Calculated properties

Formula  Space group  System  observed  Theory  Remark  Formation energy [eV per atom]
SnSb2Te4  -  sheet  -  PET-OMat-S (machine-learned potential)  -  -0.18
Zr3Ag4Ge2  P-62m  -  -  LDA  -  -0.41
ScBN2  Cm  -  -  r2SCAN+D3(BJ)+SOC  doubtful: it includes the strain energy of another functional's geometry  -0.88
B2 NbRu  Pm-3m  -  -  rev-vdW-DF2  -  -0.17
TiO2  Pnma  -  TiO2 (phase not stated): formation enthalpy -939.7 kJ/mol (298.15 K)  PBE  -  -3.06
Ni2CuAl  P3m1  -  Ni2CuAl (alloy, Pm-3m): formation enthalpy -155.6 kJ/mol (high-temperature direct reaction calorimetry)  PET-OMat-S (machine-learned potential)  -  -0.34
HfNbN2  Ama2  -  -  r²SCAN  -  -1.56
In5GaTe2Se4  P3m1  -  -  PET-OMAD-S+D3(BJ) (machine-learned potential)  -  -0.34
AgCu5AlSn  R3m  -  -  PET-OMat-S (machine-learned potential)  -  -0.01
Cs4TiGeCl12  R-3m  -  -  PBEsol  -  -1.72
HfZr2TiO8  C222  -  -  PBE  -  -3.34
NdCo6Si5Sb  P-6m2  -  -  PBE  -  -0.37
GeSi3O8  C2  -  -  PBE  -  -2.49
Sn2S3Te  P3m1  -  -  optB88-vdW  -  -0.41
CuPt-ordered Ga2PAs  -  -  -  PW91  -  -0.38
zinc-blende SiC  -  -  formation enthalpy -65.3 kJ/mol (cubic, beta, 298.15 K)  r2SCAN+D4  -  -0.38